Simulation summary

crystal, space group, system, functional, remark, result, measured
MgCu₂TiO₄, C2/m, -, DFT (PBE), -, electron band mass 0.82 m_0, -
Fe₂SbAsS₂ (010), P-1, thickness t = 16.1 Å, MACE-MPA-0 (machine-learned potential), -, specific surface energy 0.9 J/m², -
cubic perovskite CaSnO3, Pm-3m, -, PW91, -, volume per atom 13 Å^3/atom, volume = 12.28 Å³/atom (diffraction)
ScTlSe₂ (11-20), R-3m, thickness t = 3.9 Å, LAK, -, electron affinity (EA) 3.4 eV, -
ScGaO₃ (100), C2/m, thickness t = 12.5 Å, DFT (PBEsol), -, specific surface energy 0.6 J/m², -
NaSi2, P4132, -, DFT (PBEsol), -, a-axis length 6.358 Å; ρ 2.046 g/cm3; mean nearest-neighbour distance 2.610 Å; shortest nearest-neighbor distance 2.312 Å, NaSi2 (tetragonal): density = 1.32 g/cm³
VS₂O₈, R3, "neutral Li interstitial (Liᵢ), 33-atom simulation cell", DFT (PBE), -, calculated largest energy gap near the Fermi level 1.398 eV; calculated E_gap (HOMO-LUMO) 0.024 eV, -
zincblende YN, -, "neutral interstitial N (Nᵢ), 32-atom simulation cell", rSCAN, -, calculated largest energy gap near the Fermi level 1.432 eV; calculated E_gap (HOMO-LUMO) 0.000 eV, undoped YN (Fm-3m): band gap = 1.5 eV
Cd₂HgSeTe₂ (11-20), P3m1, thickness t = 4.5 Å, DFT (r2SCAN), -, electron affinity (EA) 3.5 eV, -
SnGe₂N₄, P2₁/m, -, DFT (PBEsol), -, bulk modulus B 160 GPa, -
YScN₂ (110), P4/mmm, thickness t = 7.1 Å, SevenNet-l3i5 (machine-learned potential), -, specific surface energy 0.9 J/m², -
fcc Ag, -, "substitutional Au (Au_Ag), 1/27 substitution", DFT (PBEsol), -, a-axis length 4.054 Å; avg. dopant–NN distance (12 neighbors) 2.870 Å; relative change in mean atomic volume 0.104 %, -
HfZrSiGeO₈, I-4m2, -, MACE-MPA-0 (machine-learned potential), -, Debye temperature from elastic constants 560.5 K, -
rocksalt RbH, Fm-3m, "neutral Cu interstitial (Cuᵢ), supercell of 32 atoms, under hydrogen-rich conditions", PW91, doubtful: it includes the strain energy of another functional's geometry, defect formation energy 1.8 eV, -
Ge₃Si₃N₈, C2, "substitutional Ga on the Si site (Ga_Si) (site 2 of 2), 1/6 substitution", DFT-LDA, -, a-axis length 9.356 Å; unit-cell edge length b 6.694 Å; c 6.556 Å; avg. dopant–NN distance (4 neighbors) 1.905 Å; relative change in mean atomic volume 1.982 %, -
orthorhombic ZnGeN₂ (100), -, thickness t = 8.2 Å, DFT (PBEsol), -, electron affinity (EA) 4.4 eV, -
In₂GaPAs₂ (11-20), P3m1, thickness t = 4.2 Å, DFT (r2SCAN), doubtful: it includes the strain energy of another functional's geometry, specific surface energy 0.5 J/m², -
CdNiO₂, R-3m, "neutral Ni vacancy (V_Ni), 32-atom simulation cell", DFT-LDA, "doubtful: the moment doesn't fit the electron count, so bands are partly filled on this k-mesh", total magnetic moment per cell 2.608 Bohr magnetons; maximum local spin moment 1.386 Bohr magnetons, -
WMo₂S₃Se₃, Cm, "freestanding sheet, 2-layer", MACE-MPA-0+D3(BJ) (machine-learned potential), -, energy of cleavage 0.5 J/m², -
zincblende AlP (110), F-43m, thickness t = 11.7 Å, PW91, -, VBM depth below vacuum 5.6 eV, -
NbWMo₂S₈, Cm, "freestanding sheet, 2-layer", rev-vdW-DF2, -, electron work function 5.9 eV, -
InGa₃S₄, P3m1, "substitutional As on the S site (As_S) (site 2 of 4), 1/16 substitution", PET-OMat-S+D3(BJ) (machine-learned potential), -, substitution energy E_sub 1.8 eV, -
Zr2Br7Cl, P1, -, PET-MAD-S 1.6+D3(BJ) (machine-learned potential), -, bulk modulus B 12 GPa, -
FeNiHf2O6, R3, "Ga substituting for Hf (site 1 of 2), 25% Ga", DFT (PBEsol), doubtful, total magnetic moment per cell 9 Bohr magnetons, -